Computed values

We ran r2SCAN+U on Ba2Ga2Ti4O13 (barium gallium titanium oxide) (C2/m) and found that its mean atomic volume is 12.6 Å³ per atom.
We ran r2SCAN+rVV10 on Hg3Cd8TaSe12 (mercury cadmium tantalum selenide) (P1) and found that its mean atomic volume is 28.8 Å³ per atom.
We ran r2SCAN+U on Ni1 O6 Si2 Zn1 (C2/c) and found that its mean atomic volume is 10.8 Å³ per atom.
When Mg15BeNb32O96 (C2) is calculated with DFT (r2SCAN), the mean atomic volume is 11.3 Å³ per atom.
We ran r2SCAN+rVV10 on Y2Bi2O (yttrium bismuth oxide) (C2/m) and found that its mean atomic volume is 25.5 Å³ per atom.
We ran hybrid DFT (HSE06) on LuVO4 (lutetium vanadium oxide) (Cmcm) and found that its mean atomic volume is 14.5 Å³ per atom. As measured, LuVO4 (I41/amd) has a volume of 12.80 Å³/atom (298 K, diffraction).
When F2 O3 Te2 (P-1) is calculated with r2SCAN+D4, the mean atomic volume is 14.4 Å³ per atom.
When Ge4TeSe3 (R3m) is calculated with r2SCAN+rVV10, the mean atomic volume is 24.5 Å³ per atom.
We ran DFT (r2SCAN) on zinc-blende GaN (F-43m) and found that its mean atomic volume is 11.4 Å³ per atom. In experiments on GaN (P63mc), the volume is 11.52 Å³/atom (diffraction).
We ran r2SCAN+rVV10 on Ni3Sn4 intermetallic (C2/m) and found that its mean atomic volume is 17.5 Å³ per atom. In the lab, it shows a volume of 17.86 Å³/atom (diffraction).
When Zr2TcIn intermetallic (P4/mmm) is calculated with DFT (r2SCAN), the mean atomic volume is 19.9 Å³ per atom.
We ran hybrid DFT (HSE06) on Ba4Ta2O9 (P-62m) and found that its mean atomic volume is 17.3 Å³ per atom. When Ba4Ta2O9 (P63/m) is measured, the volume is 17.83 Å³/atom (diffraction).